DFT-PBE run on TiRuO4 (Cmmm) finished: calculated band gap = 0.00 eV
PET-MAD-S 1.6 (machine-learned potential) run on Li5AuCl6 (C2/m) finished: formation energy = -1.73 eV per atom
GW (G0W0 from PBE) run on TaNbO5 (Pm), -1.5% uniaxial strain along [100] finished: calculated band gap = 2.93 eV
DFT-PBEsol run on NiPtFe2 (Pmmm), +3% biaxial strain in the (010) plane finished: volume = 12.5 Å³ per atom
MACE-MPA-0+D3(BJ) (machine-learned potential) run on YSi2NbO8 (I-4m2) finished: elastic constant C44 = 73.82 GPa, Poisson's ratio (Hill average) = 0.322, longitudinal speed of sound in a polycrystal = 8.206 km/s, transverse speed of sound in a polycrystal = 4.203 km/s, elastic Debye temperature = 623.9 K
DFT-PBE run on GaAlTe2, sheet, -0.8% biaxial strain in its plane finished: calculated band gap = 1.83 eV
r²SCAN+rVV10 run on ScInAsI (P-6m2) (remark: doubtful) finished: density of states within about 0.2 eV of the Fermi level = 0.378 states/eV per atom
MACE-MPA-0 (machine-learned potential) run on RbLiF2 (C2/c), +0.8% uniaxial strain along [100] finished: volume = 17.0 Å³ per atom [experiment: unstrained RbLiF2 (C2/c): volume 15.92 Å³/atom (diffraction)]
LAK run on TaNb3C2N2 (Pmm2), +0.5% biaxial strain in the (001) plane finished: calculated band gap = 0.00 eV
DFT-PBEsol run on ZnCr2O4 (I41/amd), +0.75% biaxial strain in the (001) plane finished: mean electron effective mass = 0.88 electron masses
PBE+D3(BJ) run on InGaSSe (P3m1), -1.2% biaxial strain in the (0001) plane finished: strain normal to the (0001) plane = 0.766 %
DFT-r2SCAN run on HfZrO4 (P21212) finished: energy relative to the P4/nbm structure = -18.98 meV/atom
DFT-PBEsol run on Ti3GeO8 (Pm) (remark: doubtful) finished: hole mass (harmonic mean over directions) = 3.462 m_e
BLYP+D3 run on HgCdCl4 (C2/m) finished: bulk modulus = 38 GPa
RPBE run on Fe5Si3 (P63/mcm), +1% biaxial strain in the (0001) plane finished: net magnetic moment = 1.05 μB per atom [experiment: unstrained Fe5Si3 (D8_8 (Mn5Si3 type), P63/mcm): saturation moment per atom 0.606 μB (0 K)]
r²SCAN+D3(BJ)-ATM run on MgZnO2 (R3m), +1.2% biaxial strain in the (0001) plane finished: mean electron effective mass = 0.28 electron masses